Formula; Space group; Case; lab value; Method; Mean atomic volume [A^3/atom]
In5P3As2; Cm; -1% uniaxial strain along [001]; -; GFN1-xTB (tight binding); 27.0
LiVTe2; R-3m; -; -; PET-OMat-S (machine-learned potential); 23.6
CoNiTi₂O₆; R3; ε_[0001] = +1.5%, uniaxial; -; MACE-MPA-0 (machine-learned potential); 10.6
RbCd₄As₃; R3̄m; -; volume = 26.70 Å³/atom (200 K, diffraction); PET-OMat-S (machine-learned potential); 28.5